Simulation summary

* Pt$_{2}$SnS$_{2}$Te$_{2}$Se$_{2}$ [No. 8]: rVV10 volume per atom 24.1 Å3/atom
* MgCd2S3 [I-4m2], +0.5% uniaxial strain along [001]: DFT-PBEsol volume per atom 24.0 Å3/atom
* HgCs$_{2}$Po$_{2}$ [No. 2]: DFT-PBEsol volume per atom 51.4 Å3/atom
* Hf2Nb2In [I4/mmm]: OFR2 volume per atom 19.8 Å3/atom
* L12 Pt3In [Pm-3m], +1.6% biaxial strain in the (111) plane: HISS volume per atom 16.1 Å3/atom [experiment: unstrained Pt3In (Pm-3m): volume 15.86 Å³/atom (diffraction)]
* Zn$_{3}$GeN [No. 221]: WC volume per atom 14.1 Å3/atom
* Hg$_{5}$ZnS$_{2}$Te$_{4}$ [No. 156]: DFT-PBEsol volume per atom 30.2 Å3/atom
* CuAg$_{5}$ [No. 164]: r2SCAN+SOC volume per atom 16.4 Å3/atom
* ordered Ba$_{0.5}$Sr$_{0.5}$ [No. 221]: DFT-PBEsol volume per atom 54.8 Å3/atom
* ZnSnF$_{6}$ (zinc hexafluorostannate) [No. 148]: PET-MAD-S 1.6+D3(BJ) (machine-learned potential) volume per atom 12.9 Å3/atom [experiment: volume 13.55 Å³/atom (diffraction)]
* Li6S2Se [I4/mmm]: PET-OMAD-S+D3(BJ) (machine-learned potential) volume per atom 14.9 Å3/atom
* HfLa$_{4}$ [No. 166], under 2 GPa: HISS volume per atom 32.9 Å3/atom
* LiAlSe2O8 [C2/m]: DFT-r2SCAN volume per atom 11.6 Å3/atom
* tetragonal strontium stannate [No. 140]: DFT-r2SCAN volume per atom 13.2 Å3/atom [experiment: SrSnO3 (Pnma): volume 13.13 Å³/atom (diffraction)]
* CaZnSbH [R-3m]: PET-MAD-S 1.6 (machine-learned potential) volume per atom 20.8 Å3/atom
* Li5PS [P4/mmm], +1.6% uniaxial strain along [001]: DFT-PBEsol volume per atom 14.0 Å3/atom
* Na2AuCoO4 [Pm]: DFT-r2SCAN volume per atom 13.8 Å3/atom
* YKS$_{2}$ [No. 164]: DFT (LDA) volume per atom 24.4 Å3/atom [experiment: YKS2 (R-3m): volume 25.54 Å³/atom (293 K, diffraction)]
* Ga$_{3}$SeS [No. 10]: r2SCAN+SOC volume per atom 20.2 Å3/atom
* In3AlAs4 [P3m1], -0.75% biaxial strain in the (0001) plane: DFT-HSE06 volume per atom 26.7 Å3/atom
* HfCu$_{4}$Te$_{4}$ [No. 121]: B3PW91 volume per atom 25.3 Å3/atom
* ordered In$_{0.6}$Ga$_{0.2}$Al$_{0.2}$Sb [No. 8], under 4 GPa: DFT-HSE06 volume per atom 30.3 Å3/atom
* ordered InGa$_{0.5}$Al$_{0.5}$O$_{3}$ [No. 187], under 10 GPa: PBEsol+D3(BJ) volume per atom 10.7 Å3/atom
* VPt [Pm-3m]: BLYP volume per atom 16.1 Å3/atom [experiment: VPt (P4/mmm): volume 14.08 Å³/atom (diffraction)]